First-principles data

CCoMgRh$_2$ [P4/mmm, #123] by HSE (remark: doubtful: the run may have ended in a false, metastable or unconverged electronic or spin state) -> electronic density of states near the Fermi level (within about 0.2 eV) 0.271 states/eV per atom, degree of spin polarisation around E$_F$ -43.22 %, elastic constant C$_{11}$ 338.9 GPa, elastic constant C$_{12}$ 113.8 GPa, elastic constant C$_{13}$ 76.00 GPa, elastic constant C$_{33}$ 266.4 GPa
Ta5WMn4 [P4/mmm], at 3 GPa by optB88-vdW -> electronic density of states near the Fermi level (within about 0.2 eV) 0.526 states/eV per atom
Ta2Ir5Co [Amm2], -0.5% biaxial strain in the (001) plane by r2SCAN-L -> electronic density of states near the Fermi level (within about 0.2 eV) 0.481 states/eV per atom
FeNiPt$_2$ [Pmmm, #47] by HISS -> electronic density of states near the Fermi level (within about 0.2 eV) 0.338 states/eV per atom, degree of spin polarisation around E$_F$ -30.87 %, largest atomic spin magnetic moment 3.631 μ_B
UCuP2 [I4/mmm] by r²SCAN -> electronic density of states near the Fermi level (within about 0.2 eV) 0.645 states/eV per atom, degree of spin polarisation around E$_F$ 64.49 %, largest atomic spin magnetic moment 2.006 μ_B
Mn$_4$NiTa$_5$ [P4/mmm, #123] by HSE -> electronic density of states near the Fermi level (within about 0.2 eV) 0.367 states/eV per atom
Al$_2$MoNbTi [P-1, #2] by mBEEF -> electronic density of states near the Fermi level (within about 0.2 eV) 0.704 states/eV per atom
GeIn$_2$Te$_4$ [I-4m2, #119], keeping the Bi$_2$GeTe$_4$ lattice by GGA-PBEsol -> electronic density of states near the Fermi level (within about 0.2 eV) 0.615 states/eV per atom
Ag$_2$BRh$_4$Sc$_2$ [I4/mmm, #139] by HSE -> electronic density of states near the Fermi level (within about 0.2 eV) 0.192 states/eV per atom
Au$_2$Pb$_5$ [R-3m, #166] by HSE -> electronic density of states near the Fermi level (within about 0.2 eV) 0.432 states/eV per atom
Cr$_2$LaSi$_2$ [I4/mmm, #139] by GGA-PBEsol (remark: not the ground state) -> electronic density of states near the Fermi level (within about 0.2 eV) 1.076 states/eV per atom, largest atomic spin magnetic moment 2.010 μ_B
Al$_3$As$_2$InN$_2$ [Cm, #8], under an applied pressure of 6 GPa by DFT-LDA -> electronic density of states near the Fermi level (within about 0.2 eV) 0.056 states/eV per atom
Ge$_4$Pd$_3$Sr$_2$Zn [P-4m2, #115], uniaxial strain ε = -1% along [001] by r²SCAN -> electronic density of states near the Fermi level (within about 0.2 eV) 0.411 states/eV per atom, strain energy E$_s$ 0.311 meV per atom, uniaxial normal stress (compression negative) -0.745 GPa
AgPd$_4$ [R-3m, #166], uniaxial strain ε = -2% along [11-20] by GGA-PBEsol (remark: doubtful: the average over energy may be far from the value at the Fermi level itself, and can even change the other way) -> electronic density of states near the Fermi level (within about 0.2 eV) 1.569 states/eV per atom
BFe [Cmcm, #63], uniaxial strain ε = +0.5% along [010] by TPSS -> electronic density of states near the Fermi level (within about 0.2 eV) 0.705 states/eV per atom, average v$_F$ 3.036 10⁵ m/s, degree of spin polarisation around E$_F$ -44.22 %, largest atomic spin magnetic moment 1.512 μ_B [experimental value: unstrained BFe (Pnma): ordered moment = 1.1 μB (for Fe, 4 K, magnetisation)]
GaNi$_5$Ti$_4$ [P4/mmm, #123] by r²SCAN -> electronic density of states near the Fermi level (within about 0.2 eV) 1.083 states/eV per atom